DFT results

CuGaSe2 in I-42m was studied in r2SCAN, where its static dielectric constant ε_0 equals 10.5. Experiment gives CuGaSe2 (chalcopyrite, I-42d) a static permittivity of 11 (300 K, directional average (2 perpendicular + parallel)/3, IR reflectivity).
Cd2Sc3InO8 in R-3m (-3.6% biaxial strain in the (0001) plane) was studied in r2SCAN+D3(BJ), where its static dielectric constant ε_0 equals 12.5.
cubic AlCa₂AsO₆ in Fm3̄m was studied in PBEsol, where its static dielectric constant ε_0 equals 32.1.
GeSnSSe in Cm was studied in r2SCAN (remark: doubtful: it relaxed to a cell whose proportions differ from the given one's by over 8%), where its static dielectric constant ε_0 equals 20.7.
Within r2SCAN+D4, tetragonal CuNaC₂ in P4/mmm (-0.5% strain applied along the [100] axis) (remark: doubtful) is found to have a static dielectric constant ε_0 of 6.4.
triclinic GaAlIn₂S₆ in P1 (using the In₂AlGaSe₆ cell parameters) was studied in PBEsol, where its static dielectric constant ε_0 equals 10.3.
Within r2SCAN, triclinic BaBO₃ in P1 (under an applied pressure of 3 GPa) is found to have a static dielectric constant ε_0 of 8.3.
Within PBEsol, Sc2GeS4 in C2/m (remark: doubtful) is found to have a static dielectric constant ε_0 of 48.9.
Within PBEsol, rhombohedral In₂GaNaBr₆ in R3̄ is found to have a static dielectric constant ε_0 of 16.3.
Within PBEsol, monoclinic B₃PAsSb in Cm (remark: doubtful) is found to have a static dielectric constant ε_0 of 10.9.
Mg3Zn3HfO8 in C2/m was studied in r2SCAN, where its static dielectric constant ε_0 equals 17.6.
Within r2SCAN, M-type LuTaO4 in C2/c (-1% uniaxial strain along [001]) is found to have a static dielectric constant ε_0 of 18.9. In the lab, unstrained LuTaO4 (M'-type fergusonite, P2/a, P2/c) shows a static permittivity of 16.2 (ceramic, 300 K, infrared reflectivity fit).
Within r2SCAN+D3(BJ), orthorhombic indium phosphate (InPO₄) in Cmcm (using the BiPO₄ cell parameters) is found to have a static dielectric constant ε_0 of 28.9.
Within PBEsol, tetragonal GeSi₉ in I4̄ is found to have a static dielectric constant ε_0 of 13.7.
wurtzite-derived beryllium silicon nitride was studied in r2SCAN, where its static dielectric constant ε_0 equals 8.4.
Within PBEsol, triclinic Cd₂Mg₂SeS₃ in P1 is found to have a static dielectric constant ε_0 of 9.7.
Within r2SCAN, triclinic In₂MgSe₂S₂ in P1 is found to have a static dielectric constant ε_0 of 8.4.
Within PBEsol, orthorhombic Be₂SbN₃ in Cmc2₁ is found to have a static dielectric constant ε_0 of 11.9.
orthorhombic La₂Br₄ICl in Amm2 (under an applied pressure of 4 GPa) was studied in PBEsol, where its static dielectric constant ε_0 equals 9.8.
Li2O in Fm-3m (+4.5% uniaxial strain along [001]) was studied in r2SCAN+D4, where its static dielectric constant ε_0 equals 7.5. Measurements on Li2O (Fm-3m) find a static permittivity of 8.06 (by infrared reflectivity, on a single crystal).
orthorhombic Ga₄Al₂PAs₅ in Pmm2 was studied in PBEsol (remark: doubtful), where its static dielectric constant ε_0 equals 13.7.
monoclinic Ag₃C₃N₃Te₂S in Cm was studied in PBEsol (remark: doubtful: it relaxed to a cell whose proportions differ from the given one's by over 8%), where its static dielectric constant ε_0 equals 5.9.
Within r2SCAN, triclinic Ga₄Te₃Se₃ in P1 (under an applied pressure of 4 GPa) is found to have a static dielectric constant ε_0 of 11.9.
trigonal TiHf₂SiC₄ in P3m1 was studied in PBEsol (remark: doubtful), where its static dielectric constant ε_0 equals 20.8.
Within PBEsol, tetragonal Mg₄RbPAs₂ in P4/mmm (remark: doubtful) is found to have a static dielectric constant ε_0 of 14.8.
In4Se5S in Pm was studied in PBEsol (remark: doubtful), where its static dielectric constant ε_0 equals 19.9.
trigonal Fr₃HBr₂ in P3̄m1 was studied in PBEsol, where its static dielectric constant ε_0 equals 7.5.
Within LDA, cubic SiN₂ in Pa3̄ (+2% strain applied along the [111] axis) is found to have a static dielectric constant ε_0 of 11.1.
Within PBEsol, triclinic Cd₂Mg₄Te₃S₃ in P1 is found to have a static dielectric constant ε_0 of 8.7.
Cd2SnO4 in C2/m was studied in PBEsol (remark: doubtful), where its static dielectric constant ε_0 equals 14.9.
rhombohedral NbRb₃SeTe₃ in R3m (-2.4% biaxial strain parallel to (0001)) was studied in r2SCAN, where its static dielectric constant ε_0 equals 8.3.
Within r2SCAN, trigonal W₂InCsO₈ in P3̄m1 (-2% biaxial strain parallel to (101̄0)) is found to have a static dielectric constant ε_0 of 5.4.